Calculated properties

aluminum phosphate (AlPO4) [C2] | r²SCAN | position of the strongest Raman peak: 286 cm⁻¹ | area percentage of the strongest Raman peak: 8 | Raman efficiency dS/dΩ of the most intense line: 4.8 ×10⁻⁹ per cm per sr | Raman scattering efficiency dS/dΩ summed over all modes: 61 ×10⁻⁹ per cm per sr | average electronic contribution to the dielectric constant: 2.02; vs experiment: AlPO4 (P3221): electronic permittivity = 2.35 (along c, optical value quoted from Weber's handbook)